Simulation summary

DFT (r2SCAN) run on monoclinic Ta2InScO8 (P2) finished: density = 7.524 g/cm³, mean distance to the nearest neighbour = 1.961 Å, lattice constant a = 4.836 Å, lattice constant b = 5.758 Å, lattice constant c = 5.151 Å, β of the conventional cell = 91.32 °
DFT-PBEsol run on body-centered cubic tungsten, (110)-oriented surface, 4.5 Å film finished: mean distance to the nearest neighbour = 2.586 Å, distance between the film's outermost nuclei = 2.050 Å, shortest distance between two atoms = 2.586 Å
DFT-PBEsol run on Pb2TiSnO6 (Amm2) finished: lattice constant a = 3.995 Å, lattice constant b = 7.966 Å, lattice constant c = 8.237 Å
DFT-PBEsol run on triclinic Mg2AgLi3C4O12 (P1) finished: energy of mixing from Ag2MgC2O6 and Li2MgC2O6 in the R-3 structure = 15.49 meV/atom
DFT-PBEsol run on Nb2CN (R-3m), neutral N vacancy, 28-atom cell finished: density of states within about 0.4 eV of the Fermi level = 0.340 states/eV per atom
PET-OMat-S+D3(BJ) (machine-learned potential) run on tetragonal Bi3Sr2Cs5 (I4/mmm) finished: volume = 50.3 Å³ per atom
DFT (r2SCAN) run on zinc-blende cadmium telluride (F-43m) finished: shear modulus (Hill average) = 14.08 GPa, Young's modulus (Hill average) = 37.84 GPa, elastic constant C11 = 51.58 GPa, elastic constant C12 = 34.71 GPa, elastic constant C44 = 19.84 GPa, Poisson's ratio (Hill average) = 0.344 [experiment: shear modulus = 14.2 GPa, Young's modulus = 37 GPa (zincblende), C11 = 53.8 GPa (293 K), C12 = 36.5 GPa (single crystal, 293 K, ultrasonic), C44 = 19.6 GPa (zinc blende), Poisson's ratio = 0.41 (zincblende)]
rev-vdW-DF2 run on monoclinic WTeSe (C2/m) (remark: doubtful) finished: mean electron mass = 0.56 electron masses
PBE+D3(BJ) run on ordered Sn0.5Ge0.5Se0.25S1.75, two-dimensional (2D) nanosheet finished: hole mass (harmonic mean over directions) = 0.404 m_e
DFT (LDA) run on trigonal ordered Mg0.75Zn0.25I2 (P-3m1) finished: bulk modulus = 29 GPa
PET-OMat-S (machine-learned potential) run on trigonal Pt3SnS2Se6 (P3m1), neutral Pt monovacancy (VPt) (site 1 of 3), 36-atom cell, from the pure elements (remark: doubtful: it includes the strain energy of another functional's geometry) finished: defect formation energy = 3.71 eV
DFT-PBEsol run on Nb4CoP (P4/mcc), neutral P vacancy, 24-atom cell, from the pure elements (remark: doubtful: it includes the strain energy of another functional's geometry) finished: defect formation energy = 3.45 eV
r2SCAN+D3(BJ) run on monoclinic ordered Mg0.2Zn0.8O (Cm), neutral Zn monovacancy (VZn) (site 3 of 4), 30-atom cell finished: net spin moment of the cell = 2 μB, largest spin moment on one atom = 0.269 μB
Stillinger-Weber (force field) run on triclinic ZnHgCdTe3 (P1) finished: bulk modulus = 46 GPa
DFT (LDA) run on tetragonal NbHfC2 (P4/mmm), (110)-oriented surface, 9.1 Å film finished: work function = 3.90 eV
WC run on hcp Pt (P63/mmc), (11-20) surface, 9.7 Å film (remark: doubtful: it includes the strain energy of another functional's geometry) finished: surface energy = 2.03 J/m² [experiment: Pt (Fm-3m): mean surface energy = 2.28 J/m² (solid at melting point)]
Stillinger-Weber (force field) run on rhombohedral ordered Cd0.6Zn0.4S0.6Se0.4 (R3m) finished: lowest optical phonon at the zone centre (negative if imaginary) = 50.10 cm⁻¹
HSE03 run on orthorhombic SnBa2 (Pnma) finished: computed smallest direct gap = 0.226 eV
DFT (LDA) run on hexagonal BN (boron nitride) (P-6m2) finished: volume = 8.4 Å³ per atom [experiment: BN (F-43m): volume = 5.91 Å³/atom (diffraction)]
DFT (LDA) run on rock-salt indium monotelluride finished: density of states within about 0.4 eV of the Fermi level = 0.383 states/eV per atom
DFT (r2SCAN) run on B1 lead selenide, (110)-oriented surface, 8.7 Å film (remark: doubtful: it includes the strain energy of another functional's geometry) finished: surface energy = 0.31 J/m²
DFT-PBE run on Si3C (P-4m2), neutral Si vacancy (next to 2 C), 32-atom cell finished: density of states within about 0.4 eV of the Fermi level = 0.205 states/eV per atom
MACE-MPA-0 (machine-learned potential) run on orthorhombic IrTiO4 (Cmmm), (010)-oriented surface, 9.7 Å film finished: surface energy = 0.60 J/m²
DFT (r2SCAN) run on tetragonal AuPd (P4/nmm), (100)-oriented surface, 7.2 Å film finished: density of states within about 0.2 eV of the Fermi level = 0.884 states/eV per atom